{"formula": "tetragonal Sr3SiO5", "sg": "P4/ncc", "xc": "HSE", "calculated Eg [eV]": 5.49}
{"formula": "tetragonal Zr3GeO8", "sg": "I-42m", "xc": "HSE", "calculated direct gap Eg^dir [eV]": 5.95}
{"formula": "monoclinic TaRbO3", "xc": "HSE", "formation energy [eV atom⁻¹]": -2.69}
{"formula": "LaCu", "sg": "Pnma", "case": "(102) surface", "xc": "r2SCAN+rVV10", "remark": "perhaps lowered by a distortion", "specific surface energy [J/m^2]": 1.13}
{"formula": "double perovskite RuLa2LiO6", "xc": "r2SCAN+U", "modulus of rigidity (G) [GPa]": 60, "E [GPa]": 151}
{"formula": "trigonal W2ZrO8", "sg": "P-3m1", "xc": "r2SCAN+rVV10", "cell volume per atom [A^3/atom]": 15.1, "measured": "W2ZrO8 (P213): volume = 17.44 Å³/atom (diffraction)"}
{"formula": "rhombohedral La2C", "sg": "R-3m", "xc": "GGA-PBEsol", "cell volume per atom [A^3/atom]": 26.6}
{"formula": "Co3Al2B2", "sg": "Cmmm", "case": "no spin", "xc": "r²SCAN", "calculated Eg [eV]": 0.00}
{"formula": "half-Heusler ZnLiSb", "xc": "r²SCAN", "total magnetic moment per atom [Bohr magnetons per atom]": 0.00}
{"formula": "(212) tetragonal IrNi2V surface", "sg": "P4/mmm", "xc": "r²SCAN", "specific surface energy [J/m^2]": 2.74}
{"formula": "monoclinic AlLi5Si2O8", "sg": "C2", "xc": "r2SCAN+rVV10", "ρ [g/cc]": 2.54, "energy above the convex hull of competing phases [meV/atom]": 19, "cohesive energy Ec [eV atom⁻¹]": 5.58}
{"formula": "Tb(SeO3)Br", "sg": "Pnma", "xc": "r2SCAN+rVV10", "formation energy [eV atom⁻¹]": -2.15}
{"formula": "tetragonal HgTl2SiSe4", "sg": "I-42m", "xc": "r2SCAN+rVV10", "formation energy [eV atom⁻¹]": -0.47}
{"formula": "hexagonal InPt2Sb", "sg": "P-6m2", "xc": "r²SCAN", "formation energy [eV atom⁻¹]": -0.57}
{"formula": "(105) alpha-ThSi2-type LaSi2 surface", "xc": "r²SCAN", "specific surface energy [J/m^2]": 0.75}
{"formula": "monoclinic HfSi2O6", "sg": "C2/c", "case": "substitutional Al impurity at the Si site", "xc": "r2SCAN, against HSE06's band edges", "acceptor charge transition level referenced to the VBM [eV]": 1.94, "ionisation energy of the defect's deepest level with respect to the closer band edge [eV]": 1.94}